At the WC level, yttrium scandium indium nitride (YScInN3) (Imm2) (remark: doubtful: it includes the strain energy of another functional's geometry) shows a ΔHf of -1.5 eV atom⁻¹.
At the DFT (PBEsol) level, hafnium titanium oxide (HfTiO4) (P-4m2) shows a ΔHf of -3.2 eV atom⁻¹. Experimentally, HfTiO4 (orthorhombic alpha-PbO2 type, disordered, Pbcn) has a formation enthalpy of -2034 kJ/mol (powder, 298 K, oxide-melt solution calorimetry with tabulated oxide enthalpies).
According to MACE-MPA-0 (machine-learned potential), SiSn (P3m1) has a ΔHf of 0.2 eV atom⁻¹.
According to TPSS, Mg3 Se1 Te2 (C222) (remark: doubtful: it includes the strain energy of another functional's geometry) has a ΔHf of -1.0 eV atom⁻¹.
According to DFT (PBE), rubidium copper gallium nitride (RbCuGaN2) (P-4m2) has a ΔHf of 0.3 eV atom⁻¹.
At the SCAN level, Ge1 Ni2 Pd2 Si3 (Pm) (remark: doubtful: it includes the strain energy of another functional's geometry) shows a ΔHf of -0.5 eV atom⁻¹.
According to DFT-LDA, Al2 Ca4 Nb1 O12 Ta1 (I4/mmm) (remark: doubtful: it includes the strain energy of another functional's geometry) has a ΔHf of -3.5 eV atom⁻¹.
According to DFT (PBEsol), C4 Si3 Ta1 (P3m1) has a ΔHf of -0.1 eV atom⁻¹.
According to r2SCAN meta-GGA, copper manganese vanadium fluoride (CuMnVF6) (P4_2nm) has a ΔHf of -2.7 eV atom⁻¹.
According to r2SCAN meta-GGA, C1 N1 Y1 (C2/m) has a ΔHf of -0.8 eV atom⁻¹.
At the DFT (PBE) level, the Fe-Pt-Ni compound FePtNi2 (F-43m) (remark: doubtful: it includes the strain energy of another functional's geometry) shows a ΔHf of 0.2 eV atom⁻¹.
According to vdW-DF-cx, Mo4 S5 Se3 (Pm) (remark: doubtful: it includes the strain energy of another functional's geometry) has a ΔHf of -0.9 eV atom⁻¹.
At the DFT (PBE) level, Li6 O8 Si1 W1 (Pm) shows a ΔHf of -2.4 eV atom⁻¹.
At the DFT (PBE) level, ruthenium tungsten oxide (RuWO5) (Amm2) (remark: doubtful: it includes the strain energy of another functional's geometry) shows a ΔHf of -1.6 eV atom⁻¹.
According to PBE+U, magnesium vanadium oxide (Mg4V2O9) (P-3c1) has a ΔHf of -2.8 eV atom⁻¹.
At the vdW-DF-C09 level, Bi1 Ge1 Sb1 Te4 (I-4m2) shows a ΔHf of 0.0 eV atom⁻¹.